Calculated properties

With rev-vdW-DF2, we obtain for Ba2ZnAsSb (P21/m, #11) (remark: doubtful: the gap is so narrow that the bands may be inverted) an electron band mass of 0.23 m0. Calculations on HgZn5S3Se3 (P3m1, #156) with WC yield an electron band mass of 0.10 m0. With LDA, we obtain for KSnSe2S (P-1, #2) an electron band mass of 0.48 m0. Calculations on KCdBiCl6 (P312, #149) with HSE06 yield an electron band mass of 1.06 m0. Calculations on Cd3Be4S6Se (R3m, #160) with r²SCAN yield an electron band mass of 0.27 m0. With r²SCAN, we obtain for Cd2SnO4 (C2/m, #12) an electron band mass of 0.20 m0. Experimentally, Cd2SnO4 (Fd-3m) has an electron mass of 0.22 m_e (film, method of four coefficients). Calculations on ScGaAl2N4 (P3m1) with TASK yield an electron band mass of 0.89 m0. Calculations on Mg3Cd2HgS6 (P3m1, #156) with optB86b-vdW yield an electron band mass of 0.18 m0. Calculations on NaLi2AsBr6 (R-3, #148) with PBEsol yield an electron band mass of 0.79 m0. Calculations on AgZnPO4 (I-4, #82) with r²SCAN yield an electron band mass of 0.44 m0. Calculations on Na2TeBr3Cl3 (Cm, #8) with HSE12 yield an electron band mass of 1.11 m0. With r²SCAN, we obtain for InGa2AlSb4 (P-42m, #111) an electron band mass of 0.04 m0.